{"formula": "Ca₂GaLi", "sg": "No. 225", "xc": "DFT-PBEsol", "volume [Å³ per atom]": 25}
{"formula": "alpha-BH₄K", "sg": "No. 216", "experiment": "BH4K (P42/nmc): volume = 12.01 Å³/atom (diffraction)", "xc": "r²SCAN+rVV10", "volume [Å³ per atom]": 12}
{"formula": "CrSiP", "sg": "C2/m", "xc": "DFT (r2SCAN)", "volume [Å³ per atom]": 13}
{"formula": "GaGeY", "sg": "No. 187", "xc": "DFT (r2SCAN)", "volume [Å³ per atom]": 21}
{"formula": "F₄Hg₂MoO₂", "sg": "No. 1", "xc": "r²SCAN+rVV10", "volume [Å³ per atom]": 16}
{"formula": "F₇H₂N", "sg": "No. 35", "xc": "r²SCAN+rVV10", "volume [Å³ per atom]": 11}
{"formula": "NiPtV", "sg": "No. 44", "xc": "DFT (r2SCAN)", "volume [Å³ per atom]": 13}
{"formula": "Cu₄Pt₄Zn", "sg": "No. 139", "xc": "DFT (r2SCAN)", "volume [Å³ per atom]": 14}